Calculated properties

## Co3Ga2Al in P4/mmm, (110) surface, 6.0 Å film
r2SCAN meta-GGA results
density of states within about 0.2 eV of the Fermi level: 0.779 states/eV per atom

## Ga<sub>2</sub>Al<sub>3</sub>N<sub>5</sub> in C2/m, #12
HSE06 hybrid DFT results
calculated band gap: 3.93 eV
lab value: Ga2Al3N5 (alloy, P63mc): band gap 5.0 eV (film, 10 K, band-edge photoluminescence peak)